Simulation summary

PtPd4CoTiSc (P4/mmm), double counting: fixed, bands: r2scan, kelvin: 600 by r2SCAN+DMFT at 600 K with a fixed double counting, paramagnetic -> DMFT-calculated electronic gap of the paramagnet 0.0 eV, max. long-lived local moment mz (DMFT, PM phase) 0.85 μ_B
Cr3TeSe2 (Cmcm) by PBEsol+DMFT at 600 K with a fixed double counting, paramagnetic -> DMFT-calculated electronic gap of the paramagnet 0.0 eV, maximum root-mean-square z component of the instantaneous local moment in DMFT 4.21 μ_B, max. long-lived local moment mz (DMFT, PM phase) 4.09 μ_B
Ga3Mn4Mo3Sc2C6 (P-62m), double counting: fixed, bands: r2scan, kelvin: 600 by r2SCAN+DMFT at 600 K with a fixed double counting, paramagnetic -> DMFT-calculated electronic gap of the paramagnet 0.0 eV, maximum root-mean-square z component of the instantaneous local moment in DMFT 2.43 μ_B
iron mononitride (F-43m), double counting: fixed, bands: r2scan, kelvin: 600 by r2SCAN+DMFT at 600 K with a fixed double counting, paramagnetic -> DMFT-calculated electronic gap of the paramagnet 0.0 eV, DMFT quasiparticle mass enhancement m*/mb 1.45, Sommerfeld coefficient γ per formula unit from DMFT 4.3 mJ/(mol K²), max. long-lived local moment mz (DMFT, PM phase) 0.32 μ_B, maximum root-mean-square z component of the instantaneous local moment in DMFT 1.80 μ_B
ZnCo5Mg6 (Imma), double counting: fixed, bands: pbesol, kelvin: 600 by PBEsol+DMFT at 600 K with a fixed double counting, paramagnetic -> DMFT-calculated electronic gap of the paramagnet 0.0 eV, DMFT quasiparticle mass enhancement m*/mb 1.64, Sommerfeld coefficient γ per formula unit from DMFT 48.5 mJ/(mol K²), max. long-lived local moment mz (DMFT, PM phase) 0.56 μ_B, maximum root-mean-square z component of the instantaneous local moment in DMFT 1.47 μ_B
Ga2Mn3MoC2 (P3m1), double counting: fixed, bands: r2scan, kelvin: 600 by r2SCAN+DMFT at 600 K with a fixed double counting, paramagnetic -> DMFT-calculated electronic gap of the paramagnet 0.0 eV, max. long-lived local moment mz (DMFT, PM phase) 1.74 μ_B, maximum root-mean-square z component of the instantaneous local moment in DMFT 2.50 μ_B
TiFe2 (I4/mmm) by PBEsol+DMFT at 600 K with a fixed double counting, paramagnetic -> DMFT-calculated electronic gap of the paramagnet 0.0 eV, DMFT quasiparticle mass enhancement m*/mb 3.05, Sommerfeld coefficient γ per formula unit from DMFT 80.1 mJ/(mol K²), maximum root-mean-square z component of the instantaneous local moment in DMFT 2.12 μ_B, max. long-lived local moment mz (DMFT, PM phase) 1.31 μ_B
CoNi4GeTe2 (R-3m), double counting: fixed, kelvin: 600 by r2SCAN+DMFT at 600 K with a fixed double counting, paramagnetic -> DMFT-calculated electronic gap of the paramagnet 0.0 eV
Fe3MnN4 (I-42m), double counting: following, bands: r2scan, kelvin: 600 by r2SCAN+DMFT at 600 K, paramagnetic -> DMFT-calculated electronic gap of the paramagnet 0.0 eV
Li23PdTe12 (P-4m2), double counting: fixed, bands: r2scan, kelvin: 600 by r2SCAN+DMFT at 600 K with a fixed double counting, paramagnetic -> DMFT-calculated electronic gap of the paramagnet 0.0 eV, DMFT quasiparticle mass enhancement m*/mb 1.20, Sommerfeld coefficient γ per formula unit from DMFT 12.9 mJ/(mol K²), max. long-lived local moment mz (DMFT, PM phase) 0.20 μ_B, maximum root-mean-square z component of the instantaneous local moment in DMFT 0.72 μ_B
thallium metavanadate (Pm-3m), double counting: following, bands: pbesol, kelvin: 600 by PBEsol+DMFT at 600 K, paramagnetic -> DMFT-calculated electronic gap of the paramagnet 0.0 eV, DMFT quasiparticle mass enhancement m*/mb 1.30, Sommerfeld coefficient γ per formula unit from DMFT 10.4 mJ/(mol K²), max. long-lived local moment mz (DMFT, PM phase) 0.31 μ_B, maximum root-mean-square z component of the instantaneous local moment in DMFT 1.56 μ_B
Sr2NiPd6 (R-3m), j: 0.1, double counting: fixed, bands: r2scan, kelvin: 600 by r2SCAN+DMFT at 600 K with J = 0.1 eV and a fixed double counting, paramagnetic -> DMFT-calculated electronic gap of the paramagnet 0.0 eV, max. long-lived local moment mz (DMFT, PM phase) 0.79 μ_B, maximum root-mean-square z component of the instantaneous local moment in DMFT 1.01 μ_B
NbTa2NiN4 (Pnnm), double counting: fixed, bands: r2scan, kelvin: 600 by r2SCAN+DMFT at 600 K with a fixed double counting, paramagnetic -> DMFT-calculated electronic gap of the paramagnet 0.0 eV
Fe2PdSb6 (Pnnm), double counting: fixed, bands: r2scan, kelvin: 600 by r2SCAN+DMFT at 600 K with a fixed double counting, paramagnetic -> DMFT-calculated electronic gap of the paramagnet 0.0 eV, max. long-lived local moment mz (DMFT, PM phase) 0.69 μ_B, maximum root-mean-square z component of the instantaneous local moment in DMFT 1.72 μ_B
Ru3MnSi4 (R3) by PBEsol+DMFT at 600 K with a fixed double counting, paramagnetic -> DMFT-calculated electronic gap of the paramagnet 0.0 eV, instantaneous local moment (DFT+DMFT) 3.18 μ_B, DMFT persistent local moment 2.89 μ_B
CoSn3 (I41/acd) by r2SCAN+DMFT at 600 K with a fixed double counting, paramagnetic -> DMFT-calculated electronic gap of the paramagnet 0.0 eV, DMFT quasiparticle mass enhancement m*/mb 1.30, Sommerfeld coefficient γ per formula unit from DMFT 5.4 mJ/(mol K²), maximum root-mean-square z component of the instantaneous local moment in DMFT 1.38 μ_B, max. long-lived local moment mz (DMFT, PM phase) 0.20 μ_B [measured: CoSn3 (phase not stated): band gap = 0 eV (metallic, no gap)]
vanadium arsenide (Cmcm), double counting: fixed, kelvin: 300 by PBEsol+DMFT at 300 K with a fixed double counting, paramagnetic -> DMFT-calculated electronic gap of the paramagnet 0.0 eV, DMFT quasiparticle mass enhancement m*/mb 2.30, Sommerfeld coefficient γ per formula unit from DMFT 13.0 mJ/(mol K²), max. long-lived local moment mz (DMFT, PM phase) 0.60 μ_B, maximum root-mean-square z component of the instantaneous local moment in DMFT 2.07 μ_B [measured: VAs (Pnma): band gap = 0 eV (metallic, no gap)]
Cr3Sc2Ge4 (Pnma), double counting: fixed, bands: pbesol, kelvin: 600 by PBEsol+DMFT at 600 K with a fixed double counting, paramagnetic -> DMFT-calculated electronic gap of the paramagnet 0.0 eV, DMFT quasiparticle mass enhancement m*/mb 3.10, Sommerfeld coefficient γ per formula unit from DMFT 34.5 mJ/(mol K²), max. long-lived local moment mz (DMFT, PM phase) 1.81 μ_B, maximum root-mean-square z component of the instantaneous local moment in DMFT 2.74 μ_B
Mn4MoTi (F-43m), double counting: fixed, bands: pbesol, kelvin: 600 by PBEsol+DMFT at 600 K with a fixed double counting, paramagnetic -> DMFT-calculated electronic gap of the paramagnet 0.0 eV, DMFT quasiparticle mass enhancement m*/mb 2.14, Sommerfeld coefficient γ per formula unit from DMFT 60.9 mJ/(mol K²), max. long-lived local moment mz (DMFT, PM phase) 1.16 μ_B, maximum root-mean-square z component of the instantaneous local moment in DMFT 2.38 μ_B
FeRu (P-6m2), j: 1.0, double counting: fixed, bands: r2scan, kelvin: 600 by r2SCAN+DMFT at 600 K with J = 1 eV and a fixed double counting, paramagnetic -> DMFT-calculated electronic gap of the paramagnet 0.0 eV, max. long-lived local moment mz (DMFT, PM phase) 1.10 μ_B, maximum root-mean-square z component of the instantaneous local moment in DMFT 2.27 μ_B
MnNb2 (P42/mnm), double counting: fixed, bands: r2scan, kelvin: 600 by r2SCAN+DMFT at 600 K with a fixed double counting, paramagnetic -> DMFT-calculated electronic gap of the paramagnet 0.0 eV, max. long-lived local moment mz (DMFT, PM phase) 1.01 μ_B, maximum root-mean-square z component of the instantaneous local moment in DMFT 2.33 μ_B
InCuNiCo2Ti3 (Pmm2), double counting: fixed, bands: r2scan, kelvin: 600 by r2SCAN+DMFT at 600 K with a fixed double counting, paramagnetic -> DMFT-calculated electronic gap of the paramagnet 0.0 eV, DMFT quasiparticle mass enhancement m*/mb 1.46, Sommerfeld coefficient γ per formula unit from DMFT 28.3 mJ/(mol K²), max. long-lived local moment mz (DMFT, PM phase) 0.41 μ_B, maximum root-mean-square z component of the instantaneous local moment in DMFT 1.61 μ_B
NiAgO3 (Cmmm), double counting: fixed, bands: r2scan, kelvin: 600 by r2SCAN+DMFT at 600 K with a fixed double counting, paramagnetic -> DMFT-calculated electronic gap of the paramagnet 0.0 eV, DMFT quasiparticle mass enhancement m*/mb 1.50, Sommerfeld coefficient γ per formula unit from DMFT 7.4 mJ/(mol K²), max. long-lived local moment mz (DMFT, PM phase) 0.29 μ_B, maximum root-mean-square z component of the instantaneous local moment in DMFT 1.22 μ_B
NbV2Mn6 (Fmmm), double counting: fixed, bands: r2scan, kelvin: 600 by r2SCAN+DMFT at 600 K with a fixed double counting, paramagnetic -> DMFT-calculated electronic gap of the paramagnet 0.0 eV, max. long-lived local moment mz (DMFT, PM phase) 1.22 μ_B, maximum root-mean-square z component of the instantaneous local moment in DMFT 2.37 μ_B